| Compound | Symmetry | System | observed | Method | Remark | Result |
|---|---|---|---|---|---|---|
| GaVC2 | P3m1 | - | - | DFT-LDA | doubtful: it includes the strain energy of another functional's geometry | formation energy 0.48 eV per atom |
| tetragonal BaNbO₆SrZr | P4mm, No. 99 | - | - | PET-OMAD-S (machine-learned potential) | - | volume 13.8 Å³ per atom |
| zinc-blende CdSe | F-43m | +1% uniaxial strain along [110] | unstrained CdSe (sphalerite, F-43m): band gap = 1.7 eV (300 K, direct) | GW (G0W0@PBEsol) | - | calculated smallest direct gap 1.271 eV |
| tetragonal Pt₃W | I4/mmm, No. 139 | - | - | GGA-PBE | - | lattice constant a 3.917 Å; lattice constant c 8.072 Å; density 20.62 g/cm³; mean distance to the nearest neighbour 2.770 Å |
| hexagonal manganese(II) selenide (MnSe) | P6₃/mmc, No. 194 | cell parameters taken from NiSe | - | DFT-LDA | - | density of states within about 0.2 eV of the Fermi level 1.239 states/eV per atom; mean Fermi velocity 2.197 10⁵ m/s; spin polarisation near the Fermi level -31.53 %; largest spin moment on one atom 1.699 μB |
| HfZr2GeO8 | Amm2 | at 3 GPa | - | r²SCAN | - | volume 10.8 Å³ per atom |
| WZ aluminium arsenide | - | under biaxial strain of +1.5% in the (0001) plane | unstrained AlAs (F-43m): smallest direct gap = 2.9 eV (300 K) | GW (G0W0@PBE) | - | calculated smallest direct gap 2.238 eV |
| CuCo2O2S2 | Imma | -0.5% uniaxial strain along [001] | - | SevenNet-0 (machine-learned potential) | doubtful: it relaxed to a cell whose proportions differ from the given one's by over 8% | energy relative to the unstrained cell 0.050 meV/atom; uniaxial stress, positive in tension -0.409 GPa |
| cubic I₄LiNa₃ | P4̄3m, No. 215 | - | - | MACE-MPA-0 (machine-learned potential) | without LO-TO splitting | highest zone-center phonon frequency 225 cm⁻¹ |
| zinc-blende ZnS | F-43m | -1.2% biaxial strain in the (001) plane | unstrained ZnS (F-43m): volume = 20.51 Å³/atom (diffraction) | PET-OMat-S (machine-learned potential) | - | volume 20.0 Å³ per atom |
| BiSbSeTe₂ | - | 2D form, uniaxial ΔL/L0 = +0.8% along the in-plane direction orthogonal to a shortest lattice vector | - | GGA-PBE | doubtful: the k-points may have missed a band edge, or a crossing of bands | ionization potential 5.32 eV |
| monoclinic AlIn₃N₆Y₂ | Cm, No. 8 | cell parameters taken from Y₂Sc₃AlN₆ | - | r²SCAN | - | mean distance to the nearest neighbour 2.218 Å; mean distance from the In site to its 6 nearest neighbours 2.337 Å |
| monoclinic Co₃O₄Rb₂ | C2/c, No. 15 | - | - | PBE+U | - | volume 16.0 Å³ per atom |
| B2 silver monofluoride | - | under biaxial strain of -1% in the (001) plane | unstrained AgF (Fm-3m): volume = 14.89 Å³/atom (diffraction) | PET-OMat-S (machine-learned potential) | - | volume 13.7 Å³ per atom |
| orthorhombic AlAs₄Ga₃ | Fmm2, No. 42 | - | - | GFN1-xTB (tight binding) | - | volume 23.4 Å³ per atom |
| tetragonal LaLiSb₂ | P4/nmm, No. 129 | - | - | GGA-PBEsol | - | volume 25.6 Å³ per atom |
| hexagonal O₆PbPt₂Sr | P6̄m2, No. 187 | - | - | MACE-MPA-0 (machine-learned potential) | without LO-TO splitting | highest zone-center phonon frequency 598 cm⁻¹ |
| trigonal AlN₃Sc₂ | P3̄m1, No. 164 | - | - | GLLB-SC | - | mean electron effective mass 0.39 electron masses |
| InGaPAs | R3m | +1.5% uniaxial strain along [0001] | - | GGA-PBEsol | - | lowest optical phonon at the zone centre (negative if imaginary) 55.95 cm⁻¹ |
| SnGe4S3Te2 | R3m | - | - | rev-vdW-DF2 | - | calculated band gap 0.33 eV |
| orthorhombic AlMo₃Nb₃Pt | Pmm2, No. 25 | - | - | PET-MAD-S 1.6 (machine-learned potential) | - | formation energy -0.31 eV per atom |
| rhombohedral AsBInN | R3m, No. 160 | cell parameters taken from InBNP | - | GGA-PBE | - | mean distance to the nearest neighbour 1.814 Å; mean distance from the As site to its 3 nearest neighbours 2.098 Å |
| orthorhombic lead dibromide (PbBr₂) | Cmce, No. 64 | under biaxial strain of +1% in the (001) plane | - | DFT-LDA | without LO-TO splitting | highest zone-center phonon frequency 151 cm⁻¹ |
| monoclinic MgO₂Zn | Cm, No. 8 | - | - | rigid-ion Morse (force field) | - | volume 11.8 Å³ per atom |
| gallium(II) telluride (GaTe) | - | 2D form, both in-plane lattice constants changed by +2.4% | - | GGA-PBE | - | ionization potential 5.26 eV |
| tetragonal Al₂InN₈Sc₅ | I4̄m2, No. 119 | - | - | r²SCAN | - | calculated smallest direct gap 2.866 eV |
| trigonal BrIPb | P3m1, No. 156 | - | - | rev-vdW-DF2 | - | calculated band gap 2.28 eV |
| CuAlAsBr | I212121 | -1.6% biaxial strain in the (001) plane | - | PBE+D3(BJ) | - | calculated band gap 0.93 eV |
| WSe2 | - | sheet | - | HSE06@PBE | - | ionization potential 5.30 eV |
| cubic perovskite silver niobium oxide | - | - | - | r²SCAN | doubtful: it includes the strain energy of another functional's geometry | energy relative to the Cmcm structure 28.07 meV/atom |
| wurtzite gallium(III) nitride | P6₃mc, No. 186 | -1% strain applied along the [0001] axis | unstrained GaN (P63mc): volume = 11.52 Å³/atom (diffraction) | GGA-PBE | - | volume 11.8 Å³ per atom |
| tetragonal Co₄EuSn₆ | I4̄2m, No. 121 | - | - | PBE+U | - | net magnetic moment 0.00 μB per atom |